crystal; symmetry; system; theory; remark; result; expt.
hexagonal In2CO; P-6m2; -; PBE; -; mean density of states in a window of roughly ±0.2 eV centred on EF 0.124 states/eV per atom; -
β-cobalt; -; -; PBE; -; average volume per atom 10.9 A^3/atom; volume 11.13 Å³/atom (291 K, diffraction)
YAl3O6; R3; -; r²SCAN+D3(BJ); -; formation energy from the elements -3.42 eV atom⁻¹; -
Ga2Al2N3P; Cm; +3.6% uniaxial strain along [010]; PBE; -; "longest center-to-vertex distance in the Ga coordination polyhedron 2.237 Å; mean transverse strain ε_trans -0.898 %"; -
orthorhombic CoNi3Si8; Cmmm; -0.8% uniaxial strain along [010]; PET-MAD-S 1.6 (machine-learned potential); -; average volume per atom 12.7 A^3/atom; -
hexagonal Cu2NiSe3; P-6m2; at 1.5 GPa; r2SCAN; -; calculated electronic band gap 0.00 eV; -
orthorhombic In3GaN3Sb; Pmm2; -; MACE-MPA-0 (machine-learned potential); -; K0 85 GPa; -
HfSeTe; -; 2D sheet, +1.2% biaxial strain in its plane; RPBE; -; CBM depth below vacuum 4.53 eV; -
orthorhombic Ba3ZrTi2O9; Amm2; -; PBEsol; -; me* 0.74 mₑ; -
anatase titanium dioxide; I4_1/amd; +3% shear strain between [100] and [001]; PET-OMat-S (machine-learned potential); without LO-TO splitting; highest phonon wavenumber at q = 0 (without LO–TO splitting) 609 1/cm; unstrained TiO2 (anatase, I41/amd): highest zone-centre phonon 639 cm⁻¹ (powder, Raman)
tetragonal Mn2SeTe; P-4m2; on the lattice of Cd2SeTe; PBE; -; lowest zone-center optical phonon frequency (negative if imaginary) 66.76 1/cm; -
rhombohedral ScIn2GaO6; R3; -; PBEsol; -; "unit-cell parameter a 5.347 Å; c-axis lattice parameter 14.17 Å; crystal density 6.250 g/cm^3; average nearest-neighbor distance ⟨dNN⟩ 2.043 Å; shortest Ga nearest-neighbour distance 1.970 Å; longest center-to-vertex distance in the Ga coordination polyhedron 2.087 Å"; -
kesterite CZTSe; I-4; -1% biaxial strain in the (001) plane; PET-OMat-S+D3(BJ) (machine-learned potential); -; average volume per atom 22.7 A^3/atom; unstrained Cu2ZnSnSe4 (I-42m): volume 22.93 Å³/atom (diffraction)
orthorhombic Fe3Cu; Cmmm; -; EAM (force field); -; average volume per atom 11.9 A^3/atom; -
Co7NiSi8; R3; -; PET-OMat-S (machine-learned potential); -; "elastic stiffness constant C44 105.4 GPa; Poisson's ratio (Voigt–Reuss–Hill average) 0.283; longitudinal acoustic velocity (polycrystalline average) 7.445 km/s; polycrystalline transverse sound velocity 4.098 km/s; Debye temperature from elastic constants 613.2 K"; -
Pt5PdGe2Si; Amm2; -; r2SCAN; -; average volume per atom 15.1 A^3/atom; -
rhombohedral Li2NbBiO6; R3; R3 order with 54% unlike pairs; MACE-MPA-0+D3(BJ) (machine-learned potential); -; relative energy taking the R3 atomic ordering with 46% unlike-species pairs as zero 44.52 meV atom⁻¹; -
orthorhombic zirconium titanate; Cmmm; +2.25% uniaxial strain along [010]; SCAN; -; calculated electronic band gap 2.54 eV; unstrained ZrTiO4 (alloy, Pbcn): band gap 3.65 eV (diffuse reflectance at room temperature)
4H-silicon carbide; P6_3mc; started as P63mc; SevenNet-l3i5+D3(BJ) (machine-learned potential); -; relative total energy (R3m phase taken as zero) 1.22 meV atom⁻¹; -
rhombohedral barium stannate; R-3; -; PBEsol; -; "crystal density 6.236 g/cm^3; average nearest-neighbor distance ⟨dNN⟩ 2.185 Å; unit-cell parameter a 5.708 Å; c-axis lattice parameter 17.21 Å; average distance from the Ba site to its 6 nearest neighbors 2.710 Å"; BaSnO3 (cubic, Pm-3m): density 7.24 g/cm³ (298 K)
lead selenide; -; 2D sheet; HSE06@PBE; -; calculated minimum direct energy gap 1.717 eV; -
monoclinic Mn2PBr; Cm; +1% uniaxial strain along [100]; PBEsol; -; "mean density of states in a window of roughly ±0.4 eV centred on EF 0.405 states/eV per atom; largest on-site spin moment 3.692 μ_B"; -
tetragonal W3MoO12; P4; -2.4% biaxial strain in the (100) plane; PBEsol; doubtful; me* 0.24 mₑ; -
orthorhombic SnSi2CGe2; Imm2; -1.2% biaxial strain in the (010) plane; PBE; -; "unit-cell parameter a 3.790 Å; lattice parameter b 11.37 Å; c-axis lattice parameter 5.354 Å; crystal density 4.781 g/cm^3; average nearest-neighbor distance ⟨dNN⟩ 2.120 Å; shortest C nearest-neighbour distance 1.890 Å"; -
Mn4GaAlB4; C2/m; +0.5% biaxial strain in the (010) plane; PBEsol; -; "mean density of states in a window of roughly ±0.2 eV centred on EF 0.581 states/eV per atom; spin polarisation of the electronic states near the Fermi level 30.03 %; largest on-site spin moment 0.459 μ_B"; -
trigonal TaMoS2Se2; P3m1; at 6 GPa; LDA; -; Fermi-level density of states 0.527 states/eV per atom; -
monoclinic Ge4SSeTe2; Pm; +3.38% shear strain between [100] and [010]; LDA; doubtful: the gap is so narrow that the bands may be inverted; me* 0.31 mₑ; -
rhombohedral AlGa3O6; R3; on the lattice of Sc3AlO6; PBEsol; -; "average nearest-neighbor distance ⟨dNN⟩ 1.997 Å; average distance from the Ga site to its 6 nearest neighbors 2.090 Å"; -
Ta5W2C7; R-3m; +1.5% biaxial strain in the (0001) plane; PBE; -; "mean density of states in a window of roughly ±0.4 eV centred on EF 0.374 states/eV per atom; strain energy per atom 8.858 meV atom⁻¹; half-trace of the in-plane stress tensor (compression negative) 8.441 GPa"; -
cubic calcium sulfate; F-43m; +0.5% uniaxial strain along [001]; PBEsol; -; "strain energy per atom 0.019 meV atom⁻¹; uniaxial stress (+ tensile, − compressive) 0.042 GPa"; -
orthorhombic YSc2InN4; Pmm2; -; HSE06; -; calculated minimum direct energy gap 1.820 eV; -
monoclinic ScInS3; Cm; -; PBEsol; -; harmonic mean of the directional hole effective masses 1.129 mₑ; -